DFT results

Calculations on SnZrBa6O2 (P4/mmm) with HSE yield a calculated band gap E_g of 0.0 eV.

Calculations on PtHfS2Se2 (Pm) (uniaxial [010] strain of -3%) with GW (G0W0@PBE) yield a calculated band gap E_g of 0.9 eV.

In experiments on LiInO2 (I41/amd), the band gap is 4.0 eV (tetragonal, powder, UV-vis diffuse reflectance). Calculations on LiInO2 (I41/amd) with HSE06@PBE yield a calculated band gap E_g of 3.3 eV.

Measurements on unstrained AlAs (zinc blende, F-43m) find a band gap of 2.1 eV (photoresponse of surface barrier contact). With WC, we obtain for cubic AlAs (+0.5% isotropic strain within the (001) plane) a calculated band gap E_g of 1.3 eV.

Calculations on HfTiZr2Se8 (I-42m) with HSEsol (remark: doubtful: the step to a band edge, which was taken from another method's bands, may not hold here) yield a calculated band gap E_g of 1.0 eV.

Calculations on Ag2FCl (P4/mmm) with GGA-PBE yield a calculated band gap E_g of 0.2 eV.

In the lab, GeTe (R3m) shows a band gap of 0.6 eV (distorted rock salt). Calculations on α-GeTe (R3m) with r²SCAN yield a calculated band gap E_g of 0.6 eV.

With HSE06@PBE, we obtain for a two-dimensional structure of GaS (uniaxial strain ε_yy = +0.8%, y in-plane and ⊥ shortest lattice vector) a calculated band gap E_g of 3.2 eV.